Simulation summary

According to r2SCAN+D3(BJ), Si₃GeS₈ (P1) has an average volume per atom of 23.2 Å³ per atom.
At the MACE-MPA-0 (machine-learned potential) level, scandium oxyorthosilicate (Sc₂SiO₅) (Cmc2₁) shows an average volume per atom of 11.8 Å³ per atom.
At the DFT-r2SCAN level, MgZnO₂ (R3m) (-3% [112̄0] uniaxial strain) shows an average volume per atom of 11.7 Å³ per atom.
At the r2SCAN+D3(BJ) level, P₂S (C2/m) shows an average volume per atom of 21.9 Å³ per atom.
According to PET-OMAD-S+D3(BJ) (machine-learned potential), MgCd₂Zn₃Se₆ (Pmm2) has an average volume per atom of 24.0 Å³ per atom.
At the PET-OMat-S (machine-learned potential) level, ZrMo2C (P63/mmc) shows an average volume per atom of 15.2 Å³ per atom.
At the GFN1-xTB (tight binding) level, InAl₂PAs₂ (Imm2) (pressure: 2 GPa) shows an average volume per atom of 22.2 Å³ per atom.
According to DFT-r2SCAN, BaSrHfPtO₆ (Cm) has an average volume per atom of 13.4 Å³ per atom.
According to r2SCAN+SOC, Hf₃W₂ (R3̄m) has an average volume per atom of 19.3 Å³ per atom.
At the OFR2 level, CoAlCu (I4mm) shows an average volume per atom of 11.5 Å³ per atom.
At the DFT-HSE06 level, Cd₂Sn₂P₃Sb (C2) shows an average volume per atom of 27.6 Å³ per atom.
At the DFT-r2SCAN level, In4AlGaP4Sb2 (P1) shows an average volume per atom of 26.5 Å³ per atom.
According to DFT-PBEsol, Ta₂ZrC₃ (P4/nmm) has an average volume per atom of 11.5 Å³ per atom.
According to DFT-r2SCAN, MgGa2PbN4 (Pmm2) has an average volume per atom of 13.2 Å³ per atom.
According to AM05, Ca₂AlTaO₆ (Fm3̄m) has an average volume per atom of 11.3 Å³ per atom.
According to DFT-r2SCAN, cubic perovskite rubidium zinc fluoride has an average volume per atom of 13.9 Å³ per atom. Measurements on RbZnF3 (P63/mmc) find a volume of 14.50 Å³/atom (diffraction).
According to PET-OMAD-S+D3(BJ) (machine-learned potential), AgH₄MoNO₄ (I4̄) has an average volume per atom of 12.1 Å³ per atom.
According to optB88-vdW, elpasolite Cs2KScCl6 (Fm-3m) has an average volume per atom of 31.8 Å³ per atom.
At the DFT-HSE06 level, GeSn9 (R3m) shows an average volume per atom of 33.9 Å³ per atom.
At the PET-OMat-S (machine-learned potential) level, HfTiPd₂W₂ (Imm2) (+1.5% [010] uniaxial strain) shows an average volume per atom of 17.4 Å³ per atom.
According to PET-MAD-S 1.6 (machine-learned potential), Al₂In₃Ga₃N₈ (P3m1) has an average volume per atom of 12.7 Å³ per atom.
At the SOGGA level, L10 PtPd (P4/mmm) shows an average volume per atom of 14.5 Å³ per atom.
According to DFT (LDA), vanadium (V) (Pm3̄n) has an average volume per atom of 12.8 Å³ per atom. Experimentally, V (Im-3m) has a volume of 13.88 Å³/atom (diffraction).
According to DFT-HSE06, CaSn₃Se₄ (Pm3̄m) has an average volume per atom of 27.0 Å³ per atom.